With Boltzmann equation in r2SCAN, we obtain for Ruddlesden-Popper Sr2TiO4 (I4/mmm) (temperature: 300) an orientation-averaged phonon thermal conductivity at 300 K from r²SCAN Boltzmann transport calculations of 6.07 W m⁻¹ K⁻¹, a 300 K lattice thermal conductivity (LTC) in the lowest-κ direction from r2SCAN Boltzmann transport calculations of 5.06 W m⁻¹ K⁻¹, a lattice thermal conductivity anisotropy ratio κ_max/κ_min at 300 K (BTE, r2SCAN) of 1.30, an average relative linewidth ⟨Γ/ω⟩ at 300 K from the r2SCAN phonon Boltzmann equation of 3.61 % and a fraction of the phonon thermal conductivity carried by interband tunneling at 300 K (r2SCAN BTE) of 8.23 %. Experimentally, Sr2TiO4 (I4/mmm) has a thermal conductivity of 2.9 W/(m K) (film, 200 nm, along c, 295 K, time-domain thermoreflectance).